DFT results

1. Se$_{4}$Tl$_{3}$V in I$\bar{4}$3m, (111) in-plane biaxial strain of +4.5%: r²SCAN cell parameter a 7.945 angstrom, density 6.524 g/cm3, mean NN distance 2.638 angstrom, shortest V nearest-neighbour distance 2.268 angstrom, maximum distance from V to its first-shell neighbors 2.291 angstrom, strain perpendicular to the (111) plane -4.643 %
2. Al$_{3}$BN$_{4}$ in P$\bar{4}$3m, pressure: 6 GPa: r²SCAN cell parameter a 4.159 angstrom, density 3.411 g/cm3, mean NN distance 1.724 angstrom, shortest B nearest-neighbour distance 1.644 angstrom, maximum distance from B to its first-shell neighbors 1.644 angstrom, change in cell volume -2.373 %
3. Hf$_{2}$N$_{2}$Se in P$\bar{3}$m1: r²SCAN cell parameter a 3.611 angstrom, lattice constant c 6.631 angstrom, density 10.29 g/cm3, mean NN distance 2.283 angstrom
4. Mg$_{7}$S$_{2}$Se$_{3}$Te$_{2}$ in R3m, (0001) in-plane biaxial strain of +1%: GGA-PBEsol cell parameter a 4.274 angstrom, lattice constant c 72.40 angstrom, density 3.160 g/cm3, mean NN distance 2.555 angstrom, shortest Mg nearest-neighbour distance 2.444 angstrom, maximum distance from Mg to its first-shell neighbors 2.782 angstrom
5. PtTa in Pmma: r²SCAN cell parameter a 4.642 angstrom, length of lattice vector b 2.787 angstrom, lattice constant c 5.003 angstrom, density 19.29 g/cm3, mean NN distance 2.787 angstrom, average distance between Ta and its 12 nearest neighbours 2.843 angstrom
6. 2H-AlN, (11$\bar{2}$0) in-plane biaxial strain of -1.6%: r²SCAN cell parameter a 3.076 angstrom, lattice constant c 4.896 angstrom, density 3.349 g/cm3, mean NN distance 1.870 angstrom, shortest Al nearest-neighbour distance 1.870 angstrom, maximum distance from Al to its first-shell neighbors 1.882 angstrom; vs experiment: unstrained AlN (P63mc): a = 3.112, c = 4.982 Å (300 K), density = 3.3 g/cm³ (ceramic, AlN > 97%)
7. Ni$_{5}$Sn in Cmmm: r²SCAN cell parameter a 3.678 angstrom, length of lattice vector b 10.59 angstrom, lattice constant c 3.642 angstrom, density 9.649 g/cm3, mean NN distance 2.484 angstrom, average distance between Sn and its 12 nearest neighbours 2.593 angstrom
8. scheelite-type O$_{4}$VY, +2% [001] uniaxial strain: r²SCAN cell parameter a 5.002 angstrom, lattice constant c 11.43 angstrom, density 4.736 g/cm3, mean NN distance 1.826 angstrom, shortest V nearest-neighbour distance 1.722 angstrom, maximum distance from V to its first-shell neighbors 1.722 angstrom; vs experiment: unstrained O4VY (I41/a): a = 5.032, c = 11.233 Å (powder, synchrotron X-ray diffraction); unstrained O4VY (I41/amd): density = 4.22 g/cm³ (298 K)
9. Al$_{2}$NP in Pmn2$_{1}$, (001) in-plane biaxial strain of -1%: r²SCAN cell parameter a 3.390 angstrom, length of lattice vector b 6.109 angstrom, lattice constant c 5.563 angstrom, density 2.852 g/cm3, mean NN distance 2.006 angstrom, shortest N nearest-neighbour distance 1.897 angstrom
10. BrCoO$_{6}$Sr in P312, -1% [0001] uniaxial strain: r²SCAN cell parameter a 4.882 angstrom, lattice constant c 5.386 angstrom, density 4.816 g/cm3, mean NN distance 1.897 angstrom, shortest O nearest-neighbour distance 1.817 angstrom, maximum distance from O to its first-shell neighbors 1.873 angstrom
11. Ga2Al3P2Sb3 in R3m, at 1.5 GPa: HSE cell parameter a 4.120 angstrom, lattice constant c 50.81 angstrom, density 4.320 g/cm3, mean NN distance 2.469 angstrom, shortest P nearest-neighbour distance 2.361 angstrom, maximum distance from P to its first-shell neighbors 2.468 angstrom
12. BaP in C2/m: r²SCAN cell parameter a 11.15 angstrom, length of lattice vector b 4.500 angstrom, lattice constant c 5.007 angstrom, density 4.497 g/cm3, mean NN distance 2.721 angstrom, lattice angle β of the conventional cell 98.47 deg
13. Cl$_{6}$SnZr in R$\bar{3}$: GGA-PBEsol cell parameter a 6.496 angstrom, lattice constant c 17.94 angstrom, density 3.212 g/cm3, mean NN distance 2.507 angstrom, average Cl nearest-neighbor distance 2.463 angstrom
14. Cs2LiGaCl6 in Fm-3m, at 1 GPa: r²SCAN cell parameter a 10.02 angstrom, density 3.661 g/cm3, mean NN distance 2.642 angstrom, average distance from the Ga site to its 6 nearest neighbors 2.385 angstrom
15. ZnBiI in Cmcm: r2SCAN+D3(BJ) cell parameter a 4.782 angstrom, length of lattice vector b 20.91 angstrom, lattice constant c 4.294 angstrom, density 6.208 g/cm3, mean NN distance 2.683 angstrom, shortest Zn nearest-neighbour distance 2.677 angstrom
16. Ge$_{2}$LaMn$_{2}$N in Cmmm, (001) in-plane biaxial strain of -2%: GGA-PBEsol cell parameter a 5.534 angstrom, length of lattice vector b 5.542 angstrom, lattice constant c 5.600 angstrom, density 7.891 g/cm3, mean NN distance 2.274 angstrom, shortest La nearest-neighbour distance 2.800 angstrom
17. pseudocubic Si3P4 in P-43m: r²SCAN cell parameter a 5.076 angstrom, density 2.642 g/cm3, mean NN distance 2.271 angstrom, shortest Si nearest-neighbour distance 2.271 angstrom, maximum distance from Si to its first-shell neighbors 2.271 angstrom; vs experiment: Si3P4 (P-43m): a = 5.04 Å (nanostructure, powder X-ray diffraction)
18. TiW in P2$_{1}$/m: r²SCAN cell parameter a 2.767 angstrom, length of lattice vector b 4.487 angstrom, lattice constant c 5.282 angstrom, density 11.95 g/cm3, mean NN distance 2.713 angstrom, lattice angle β of the conventional cell 100.8 deg
19. B$_{2}$C$_{2}$Mg in Pnnm, pressure: 5 GPa: r²SCAN cell parameter a 4.577 angstrom, length of lattice vector b 7.015 angstrom, lattice constant c 2.751 angstrom, density 2.630 g/cm3, mean NN distance 1.709 angstrom, shortest Mg nearest-neighbour distance 2.295 angstrom
20. GeMg$_{4}$Si in R$\bar{3}$m: r²SCAN cell parameter a 4.485 angstrom, lattice constant c 21.96 angstrom, density 2.578 g/cm3, mean NN distance 2.743 angstrom
21. Mg5SSeTe3 in R3m, -1.6% uniaxial strain along [0001]: r²SCAN cell parameter a 4.398 angstrom, lattice constant c 53.07 angstrom, density 3.449 g/cm3, mean NN distance 2.618 angstrom, shortest S nearest-neighbour distance 2.430 angstrom, maximum distance from S to its first-shell neighbors 2.604 angstrom
22. BeS in P4$_{2}$/mnm, +1% [001] uniaxial strain: r²SCAN cell parameter a 5.897 angstrom, lattice constant c 3.497 angstrom, density 2.243 g/cm3, mean NN distance 2.097 angstrom, shortest Be nearest-neighbour distance 2.097 angstrom, maximum distance from Be to its first-shell neighbors 2.134 angstrom; vs experiment: unstrained BeS (ZnS type, F-43m): density = 2.36 g/cm³
23. AcN$_{4}$VZn$_{2}$ in I$\bar{4}$2m: r²SCAN cell parameter a 5.370 angstrom, lattice constant c 7.349 angstrom, density 7.284 g/cm3, mean NN distance 1.980 angstrom, shortest Zn nearest-neighbour distance 2.089 angstrom, maximum distance from Zn to its first-shell neighbors 2.089 angstrom
24. TaTi2Ru3 in P4/mmm: r²SCAN cell parameter a 3.092 angstrom, lattice constant c 9.305 angstrom, density 10.82 g/cm3, mean NN distance 2.672 angstrom